Simulation summary

Crystal & Space group & Case & Functional & Result & measured \\
\hline
diamond-cubic Ge & Fd-3m & - & r²SCAN & lattice parameter a 5.675 Å; ρ 5.280 g/cm^3; ⟨dNN⟩ 2.457 Å; minimum first-shell coordination distance d_min of Ge 2.457 Å; maximum distance from Ge to its first-shell neighbors 2.457 Å & a = 5.658 Å (diamond, table headed low temperature), density 5.3 g/cm³ \\
YRhTe & F-43m & -0.8% biaxial strain in the (111) plane & r²SCAN & lattice parameter a 6.485 Å; ρ 7.780 g/cm^3; ⟨dNN⟩ 2.800 Å; minimum first-shell coordination distance d_min of Te 2.800 Å; maximum distance from Te to its first-shell neighbors 2.832 Å; lattice strain Δd/d0 of the (111) planes 0.737 % & - \\
CuPt-ordered InAlP2 & - & - & r²SCAN & lattice parameter a 4.018 Å; c-axis length 19.73 Å; ρ 3.681 g/cm^3; ⟨dNN⟩ 2.410 Å; minimum first-shell coordination distance d_min of P 2.354 Å; maximum distance from P to its first-shell neighbors 2.558 Å & - \\
Ag2GeTe2S & Cmc21 & - & r²SCAN & lattice parameter a 13.21 Å; b-axis lattice constant 7.403 Å; c-axis length 6.861 Å; ρ 5.698 g/cm^3; ⟨dNN⟩ 2.471 Å; minimum first-shell coordination distance d_min of Ge 2.317 Å & - \\
cubic MgY2Al & Fm-3m & - & r²SCAN & lattice parameter a 7.364 Å; ρ 3.811 g/cm^3; ⟨dNN⟩ 3.189 Å & - \\
ScAlCO & P63mc & - & r²SCAN & lattice parameter a 3.244 Å; c-axis length 10.18 Å; ρ 3.578 g/cm^3; ⟨dNN⟩ 1.949 Å & - \\
orthorhombic LaIrNi & Imma & - & r²SCAN & lattice parameter a 5.192 Å; b-axis lattice constant 5.491 Å; c-axis length 7.410 Å; ρ 12.26 g/cm^3; ⟨dNN⟩ 2.762 Å & - \\
TaCo2Ga & Fm-3m & - & r²SCAN & lattice parameter a 5.912 Å; ρ 11.85 g/cm^3; ⟨dNN⟩ 2.560 Å; minimum first-shell coordination distance d_min of Ta 2.560 Å; maximum distance from Ta to its first-shell neighbors 2.560 Å & a = 5.923 Å (diffraction) \\